Calculations on C7H13Cl2N (P2_12_12_1, No. 19) (1 GPa) with PBEsol+D3 yield an atomic volume of 8.2 Å³/atom. Experiment gives C7H13Cl2N (P212121) at ambient pressure a volume of 9.96 Å³/atom (293 K, diffraction).
Calculations on α-Ga2O3 (R-3c) with M06-SX yield a computed band-gap energy of 5.04 eV. Measurements on it find a band gap of 5.1 eV (α, corundum).